Within r2SCAN, ε-H₂Hf [I4/mmm, #139] is found to have a V/N of 8.6 A^3/atom. When it is measured, the volume is 8.77 Å³/atom (diffraction).